Computed values

HfZrTaO6 (Cmmm) by SevenNet-0 (machine-learned potential) -> ΔEf -3.06 eV atom⁻¹
monoclinic NiCu₂Sn₄ (C2/m, #12) by PBEsol -> ΔEf -0.12 eV atom⁻¹
MnFeCd (Pnma), on the lattice of MnFeGa by PBEsol (remark: doubtful) -> ⟨dNN⟩ 2.369 Å, ⟨dNN⟩ (Cd site, 12-fold coordination) 2.675 Å
hexagonal KCuSe (P6₃/mmc, #194) by LDA -> ΔEf -0.69 eV atom⁻¹
monoclinic BaCaAl₂O₅ (Cm, #8), on the lattice of SrCaAl2O5 by sX-LDA -> theoretical energy band gap 3.98 eV
trigonal HgB₂C₈N₈ (P3̄m1, #164), at 0.5 GPa by HSE06+D3 -> unit-cell parameter a 7.775 Å, cell parameter along the c axis 5.889 Å, crystallographic density Dx 2.318 g/cc, ⟨dNN⟩ 1.258 Å, d_min(C–first shell) 1.149 Å, longest C–X distance (X = first-shell neighbor) 1.152 Å; vs experiment: HgB2C8N8 (P-3m1) at ambient pressure: a = 7.817, c = 6.017 Å
cubic NbCo₂Ag (Pm3̄m, #221) by LDA (remark: doubtful: it includes the strain energy of another functional's geometry) -> energy relative to the Fm3̄m ordering 5.735 meV per atom
monoclinic Pt₂PSb₂Cl (P2₁, #4) by PBEsol -> ΔEf -0.41 eV atom⁻¹
COSe (R3m) by DD-r²SCANH -> theoretical direct band gap 7.560 eV
orthorhombic TiPd martensite, -0.5% uniaxial strain along [001] by HSE06 -> theoretical energy band gap 0.00 eV
rhombohedral Ca₄ZnS₅ (R3̄m, #166) by PET-MAD-S 1.6 (machine-learned potential) (remark: without LO-TO splitting) -> maximum zone-center phonon frequency (no LO-TO splitting) 372 1/cm
orthorhombic ScHfAu₄Si₂ (Amm2, #38) by LDA -> electronic density of states near the Fermi level (within about 0.2 eV) 0.317 states/eV per atom
tetragonal ordered Ba₀.₅Sr₀.₅CoO₃ (P4/mmm, #123), started as P4/m by revTPSS -> electronic density of states near the Fermi level (within about 0.2 eV) 0.717 states/eV per atom, electron spin polarization in an energy window around EF -74.35 %, largest local spin magnetic moment μ_spin 1.997 μB
orthorhombic Cs₃AuGe₄ (Pmmn, #59) by HSE06 -> theoretical direct band gap 1.496 eV
orthorhombic Cs₂CdClI₃ (Immm, #71) by BEEF-vdW -> V/N 47.1 Å^3/atom
rhombohedral ordered Hf₀.₇₅Zr₀.₂₅S₂ (R3̄m, #166), +1.2% uniaxial strain along [1-100] by rev-vdW-DF2 -> effective mass of electrons 0.45 m_0
tetragonal ordered CdS₀.₂₅Se₀.₅Te₀.₂₅ (I4̄2m, #121) by AM05 -> compression modulus 52 GPa
chalcopyrite CdGeP₂ by PBEsol -> compression modulus 75 GPa
tetragonal MnRu₂In₃ (P4/mmm, #123) by PET-OMat-S (machine-learned potential) -> compression modulus 115 GPa
monoclinic Ca₅B₃O₉F (Cm, #8) by r2SCAN -> theoretical energy band gap 4.86 eV
tetragonal ScNi₂Si₃ (I4/mmm, #139) by LDA -> electronic density of states near the Fermi level (within about 0.4 eV) 0.483 states/eV per atom
hexagonal Ta₄Al₂₃ (P6₃/mmc, #194) by r²SCAN+rVV10 -> theoretical energy band gap 0.00 eV
monoclinic Zr₄HfCrN₆ (C2/m, #12) by PBEsol -> ΔEf -1.42 eV atom⁻¹
monoclinic RuAsSe (P2₁/c, #14), on the lattice of FeAsSe by r2SCAN -> direction-averaged hole mass mh (harmonic mean) 0.742 m_0